VSnPtSe6 (Cm), sheet, 1 layer by HSE06+D3(BJ) => largest spin moment on one atom 1.322 μB
O7PV3, (11-20) surface slab, about 8 Å thick (on the ordered crystal's own axes), with Mn for the outermost V by r2SCAN meta-GGA => largest spin moment on one atom 4.452 μB
SrMn2F6 (C2/m), (010) surface, 8.1 Å film by r2SCAN meta-GGA (remark: not the ground state) => largest spin moment on one atom 4.393 μB
HfMnO4 (P2/c) by PBEsol+U (remark: not the ground state) => largest spin moment on one atom 2.949 μB
Ba5Cr5O14 (P-3m1), Mo substituting for Cr (site 3 of 3), 1 in 5 by r2SCAN meta-GGA (remark: not the ground state) => largest spin moment on one atom 2.534 μB
palladium ruthenium fluoride PdRuF6 (R-3) by HSE06 hybrid DFT => largest spin moment on one atom 1.609 μB
CsMnBr3 (cesium manganese tribromide) (P63/mmc) by N12 (remark: not the ground state) => largest spin moment on one atom 4.340 μB; vs measured: ordered moment = 3.3 μB (for Mn, neutron diffraction)
MnGa2O4 (C2/m), (110) surface, 11.5 Å film by N12 (remark: not the ground state) => largest spin moment on one atom 4.412 μB